Computed values

Formula	Space group	Case	Theory	Remark	Highest phonon wavenumber at q = 0 (without LO–TO splitting) [cm-1]	lab value
N6Sr	Fddd	at p = 7.5 GPa	HSE06 hybrid DFT	without LO-TO splitting	2275	-
Sc2ZnGa	P4/mmm	-	DFT (PBEsol)	without LO-TO splitting	281	-
LuScSe2BrCl	Pmm2	on the lattice of LuScS2BrCl	HSE06+D3	without LO-TO splitting	307	-
Sr2Cu2Ag	Immm	-	DFT (PBEsol)	without LO-TO splitting	160	-
Co2HfSc3	Fmm2	-	r2SCAN meta-GGA	without LO-TO splitting	237	-
Au2InPdSb	P3m1	-	HSE06 hybrid DFT	without LO-TO splitting	147	-
tetragonal lanthanum dicarbide	I4/mmm	-	r2SCAN meta-GGA	without LO-TO splitting	1689	-
InBi (indium bismuthide)	P4/nmm	applied [100]–[001] shear of +1.5%	r2SCAN meta-GGA	doubtful: it relaxed to a cell whose proportions differ from the given one's by over 8%; without LO-TO splitting	137	-
AlMoV4	P4/mmm	-	HISS	without LO-TO splitting	355	-
cubic BAs	F-43m	-3% uniaxial strain along [001]	DFT (PBEsol)	without LO-TO splitting	702	unstrained BAs (zinc blende, F-43m): highest zone-centre phonon = 697.7 cm⁻¹ (single crystal, Raman spectroscopy)
AlCs2ScTe4	C2	+3% isotropic strain within the (001) plane	DFT (PBEsol)	without LO-TO splitting	337	-
PbSe2Sr	P4/mmm	-	WC	without LO-TO splitting	157	-
AlGaPt2Zr2	P-6m2	-	DFT (PBEsol)	without LO-TO splitting	328	-
AuNi2Sn2	P3m1	-	MACE-MPA-0 (machine-learned potential)	without LO-TO splitting	215	-
Co2NbSi2	I4/mmm	under biaxial strain of +2.4% in the (100) plane, other dimensions fixed	HSE06 hybrid DFT	without LO-TO splitting	511	-
AsCsGaH	P3m1	-	DFT (PBEsol)	without LO-TO splitting	1617	-
CsRbH2I4	I422	-	WC	without LO-TO splitting	1012	-
Bi3Fe2Pt2SbZr4	C2	-	DFT (PBEsol)	without LO-TO splitting	245	-
Ag3BiTe4	C2/m	-	MACE-MPA-0 (machine-learned potential)	without LO-TO splitting	148	-
Cr8HfTa3	P-4m2	-	PET-OMat-S (machine-learned potential)	without LO-TO splitting	398	-
Sr3OSe2	P-3m1	-	DFT (PBEsol)	without LO-TO splitting	292	-
Hg5Ir2	C2/m	same cell size and shape as Ir2Ag5	DFT (PBEsol)	without LO-TO splitting	168	-
Al3Fe6Si2V	Cmmm	-0.8% [001] uniaxial strain	r2SCAN meta-GGA	without LO-TO splitting	422	-
SrScSb	P4/nmm	-	PET-OMAD-S (machine-learned potential)	without LO-TO splitting	231	-